{"compound": "Ta₈Pt(001) surface", "space_group": "#69", "system": "13.6 Å thin film", "method": "v2-sregTM", "computed band gap [eV]": 0.00}
{"compound": "V₂Pt₃Se₅Te₅", "space_group": "#8", "method": "HISS", "computed band gap [eV]": 0.00}
{"compound": "Ca₆Cu₂N₄SO", "space_group": "#139", "method": "DFT-PBEsol", "computed band gap [eV]": 0.00}
{"compound": "BaPdO₃(100) surface", "space_group": "#12", "system": "19.5 Å thin film", "method": "DFT-HSE06", "computed band gap [eV]": 3.21}
{"compound": "GeAs2Te4", "space_group": "Cm", "method": "HLE16", "remark": "doubtful: so small a gap may close between the k-points", "computed band gap [eV]": 0.03}
{"compound": "perovskite GdTiO₃(100) surface", "system": "5.6 Å thin film", "method": "PBEsol+DMFT", "remark": "4f levels left out", "computed band gap [eV]": 0.39}
{"compound": "MgAgCu(100) surface", "space_group": "#129", "system": "7.6 Å thin film", "method": "DFT-r2SCAN", "computed band gap [eV]": 0.00}
{"compound": "MgC₂", "space_group": "#136", "method": "HISS", "computed band gap [eV]": 4.32}
{"compound": "Ba₂Pt₆SiAs(112̄0) surface", "space_group": "#166", "system": "13.4 Å thin film", "method": "DFT-HSE06", "computed band gap [eV]": 0.00}
{"compound": "ordered Mg₀.₂₅Zn₀.₇₅S(010) surface", "space_group": "#8", "system": "9.6 Å thin film", "method": "HISS", "computed band gap [eV]": 4.38, "measured": "Mg0.25Zn0.75S (alloy, P63mc): band gap 3.95 eV (film, 300 K, optical transmission)"}
{"compound": "MoVC₂(101̄0) surface", "space_group": "#164", "system": "7.4 Å thin film", "method": "DFT-PBEsol", "computed band gap [eV]": 0.00}
{"compound": "Heusler HfNi₂Sn(110) surface", "system": "6.6 Å thin film", "method": "DFT-HSE06", "computed band gap [eV]": 0.00, "measured": "bulk HfNi2Sn (Heusler, Fm-3m): band gap 0 eV (a metal, no gap)"}
{"compound": "InBP₂(112̄0) surface", "space_group": "#160", "system": "3.6 Å thin film", "method": "DFT-r2SCAN", "computed band gap [eV]": 1.27}
{"compound": "Rh5CoAl4", "space_group": "P4/mmm", "system": "(110) surface, 6.3 Å film", "method": "DFT-HSE06", "computed band gap [eV]": 0.00}
{"compound": "CoAg3Cu2", "space_group": "C2/m", "system": "(100) surface, 16.4 Å film", "method": "DFT-HSE06", "computed band gap [eV]": 0.00}
{"compound": "Mg4Cu5Zn", "space_group": "P4/mmm", "system": "(110) surface, 6.5 Å film", "method": "DFT-HSE06", "computed band gap [eV]": 0.00}
{"compound": "SnGeS2Se2", "space_group": "P222", "method": "rVV10", "computed band gap [eV]": 0.83}
{"compound": "HfZrS₂Se₂", "space_group": "#6", "system": "isolated sheet, 2L", "method": "HSE06+D3(BJ)", "computed band gap [eV]": 1.41}
{"compound": "Zn₂Sn₂GeO₈(100) surface", "space_group": "#12", "system": "5.2 Å thin film", "method": "DFT-r2SCAN", "computed band gap [eV]": 2.75}
{"compound": "Zn₅TeS₂Se₂", "space_group": "#1", "method": "evGW0@PBEsol", "computed band gap [eV]": 2.77}
{"compound": "monoclinic VTe2", "space_group": "C2/m", "system": "sheet, 1 layer", "method": "rMS-RPBEl", "computed band gap [eV]": 0.00}
{"compound": "V2MoPd", "space_group": "P4/nmm", "method": "r2SCAN+SOC", "computed band gap [eV]": 0.00}
{"compound": "Mg₂NbIr(110) surface", "space_group": "#216", "system": "13.5 Å thin film", "method": "DFT-HSE06", "computed band gap [eV]": 0.00}
{"compound": "PdNi₅(112̄0) surface", "space_group": "#187", "system": "6.3 Å thin film", "method": "DFT-PBEsol", "computed band gap [eV]": 0.00}